Calculated properties

- rutile-type CrO2: GGA-PBE lattice constant a 4.444 Å, lattice constant c 2.921 Å [experimental value: a = 4.41, c = 2.91 Å (tetragonal)]
- MAX-phase Cr2AlC: PBE0 lattice constant a 2.861 Å, lattice constant c 12.966 Å [experimental value: a = 2.86, c = 12.8 Å]
- C40 NbSi2: AM05 lattice constant a 4.755 Å, lattice constant c 6.567 Å [experimental value: a = 4.797, c = 6.592 Å (diffraction)]
- Th3N4 [R-3m, #166]: HSE06+D3 lattice constant a 3.834 Å, lattice constant c 26.846 Å [experimental value: a = 3.871, c = 27.385 Å (hR7)]